- ZrGa2Se4 (R3m, #160): r²SCAN+rVV10 theoretical minimum direct band gap 0.98 eV
- SbSCl (P4/nmm, #129): HSE theoretical minimum direct band gap 0.24 eV
- YBr4O(ClO2) (Pc): HSE theoretical minimum direct band gap 2.84 eV
- Pa2CaN4 (Pnma, #62): HSE theoretical minimum direct band gap 2.78 eV, theoretical band gap including spin-orbit coupling 2.78 eV
- Ga2AcLaO6 (R32, #155): HSE theoretical minimum direct band gap 5.26 eV
- ScCa2SbO6 (R3, #146): r²SCAN theoretical minimum direct band gap 4.73 eV
- ZnLi2I4 (Pmn21, #31): r²SCAN+rVV10 theoretical minimum direct band gap 3.89 eV
- VZnRbO4 (P31c, #159): r²SCAN theoretical minimum direct band gap 4.12 eV
- Tl2PbP4O12 (I-4): HSE theoretical minimum direct band gap 5.53 eV
- BiSBr (Pmmn, #59): r²SCAN+rVV10 theoretical minimum direct band gap 1.99 eV; vs measured: BiSBr (Pnma): smallest direct gap = 2.03 eV (film, photothermal deflection spectroscopy)
- Pb5I2F8 (R3m): HSE theoretical minimum direct band gap 4.27 eV
- PdCs2I6 (I4/mmm, #139): HSE theoretical minimum direct band gap 1.30 eV
- BiSrK (P4/nmm, #129): HSE theoretical minimum direct band gap 1.27 eV, theoretical band gap including spin-orbit coupling 0.80 eV
- CsSnBrCl2 (P21/c): HSE theoretical minimum direct band gap 3.90 eV, theoretical band gap including spin-orbit coupling 3.79 eV; vs measured: CsSnBrCl2 (alloy, Pm-3m): band gap = 2.42 eV (diffuse reflectance)
- SbPO4 (P21/m, #11): HSE theoretical minimum direct band gap 5.62 eV
- BeAs2 (I41/amd): HSE theoretical minimum direct band gap 0.21 eV